Task: estimate the r2SCAN result for rhombohedral ZrPbO₃ in #160.
Answer: theoretical density 7.82 g/cm³ and formation energy with respect to competing phases 30 meV per atom
Experimentally, ZrPbO3 (Pbam) has a density of 8.3 g/cm³.

Task: estimate the r2SCAN+rVV10 result for NaCrTe2 in P-3m1.
Answer: calculated minimum direct band gap 1.16 eV

Task: estimate the r2SCAN result for NaBaCO₃F in #187.
Answer: clamped-ion dielectric permittivity ε(∞) 2.51, lowest optical phonon frequency at Γ 60 1/cm, maximum zone-center phonon frequency with LO-TO splitting 1545 1/cm and mean wavenumber of the polar vibrational modes 106 1/cm

Q: What does G0W0 with spin-orbit coupling give for SnTlIF₂ in #8?
A: The calculated band gap is 3.9 eV.

Task: estimate the r2SCAN+rVV10 result for Ba₃GeSi₂O₉ in #15.
Answer: enthalpy of formation -3.0 eV atom⁻¹

Q: What does r2SCAN give for strontium lanthanum scandium oxide (SrLa₂Sc₂O₇) in #139?
A: The enthalpy of formation is -3.6 eV atom⁻¹.

Q: What does r2SCAN+rVV10 with independent particles and HSE06's gap, where absorption reaches 1 per μm give for ZnMg₂BN₃ in #194?
A: The E(α = 1 μm⁻¹) is 2.17 eV.

Task: estimate the r2SCAN+U result for gallium chromium fluoride (GaCrF₆) in #148.
Answer: net magnetization 0.4 μB per atom

Q: What does r2SCAN+rVV10 give for gallium aluminum fluoride (GaAlF₆) in #148?
A: The theoretical density is 4.07 g/cm³ and the cohesive energy (E_coh) is 4.93 eV atom⁻¹.

Task: estimate the r2SCAN result for Cs₂SiF₆ in #225.
Answer: mean atomic volume 19 Å^3/atom
Experiment gives it a volume of 19.52 Å³/atom (diffraction).

Q: What does r2SCAN give for PmErIn2 in Fm-3m (remark: 4f moments left out)?
A: The net magnetization is 0.0 μB per atom.

Task: estimate the Boltzmann equation in PET-MAD (on a structure that the potential relaxed and DFT didn't) result for CuBeScS3 in R3m (temperature: 300).
Answer: mean free path above which phonons carry half of the heat at 300 K (Boltzmann transport, machine-learned potential) 37.6 nm

Task: estimate the r2SCAN result for half-Heusler MgNiSb in F-43m.
Answer: minimum ħω_p over polarizations 5.88 eV, total solar absorptance of a smooth, flat surface 45 % and luminous transmittance in daylight (200 nm film) 7 %

Q: What does r2SCAN give for CsAuO₂H₂ in #1?
A: The mean atomic volume is 18 Å^3/atom.

Task: estimate the r2SCAN result for lithium bismuth oxide (Li₄Bi₂O₅) in #63.
Answer: net magnetization 0.0 μB per atom

Task: estimate the r2SCAN result for lead copper indium selenide (Pb₂CuIn₃Se₇) in #8 (remark: without LO-TO splitting).
Answer: highest-frequency Γ mode without LO–TO splitting 211 1/cm

Task: estimate the HSE06 result for ZnCuPS₄ in #82.
Answer: enthalpy of formation -0.5 eV atom⁻¹

Q: What does r2SCAN give for Tl2Ac2CdSe5 in P3m1?
A: The total (electronic + ionic) dielectric constant is 18.

Task: estimate the a calculation of effective masses (r2SCAN on HSE06's structure, without spin-orbit coupling) result for InSiS in #166.
Answer: energy separation between the VBM and the opposite-spin valence band edge 0.00 eV and direction-averaged effective mass of electrons or holes, whichever is heavier (r2SCAN) 0.67 m_0

Q: What does r2SCAN give for intermetallic Li₂Pd₂Sn in #166?
A: The theoretical density is 7.36 g/cm³, the formation energy with respect to competing phases is 37 meV per atom, the cohesive energy (E_coh) is 3.47 eV atom⁻¹ and the DOS at EF is 0.31 per eV per atom.

Q: What does PBE give for intermetallic CsPt₂Bi₂ in #139 (wavelength: 1550, thickness: 10)?
A: The minimum ħω_p over polarizations is 1.34 eV, the energy width ΔE of the transparent range above the lowest plasmon resonance is 0.00 eV, the R at 1550 nm is 64 %, the LSPR quality factor −ε′/ε″ (λ = 1550 nm) is 2.18, the L* value is 73 and the a* (+ red, − green) is -3.

Task: estimate the r2SCAN result for intermetallic Au₄Al in #198.
Answer: mean atomic volume 17 Å^3/atom
Experimentally, it has a volume of 16.59 Å³/atom (diffraction).

Task: estimate the r2SCAN+rVV10, averaged at 300 K result for Zn₂SeCl₂ in #5.
Answer: average hole effective mass 0.90 m_0

Task: estimate the r2SCAN, for the best-conducting or the mean polarisation result for SrCu2Si in P63/mmc.
Answer: lowest plasmon energy (best-conducting or mean polarization) 12.30 eV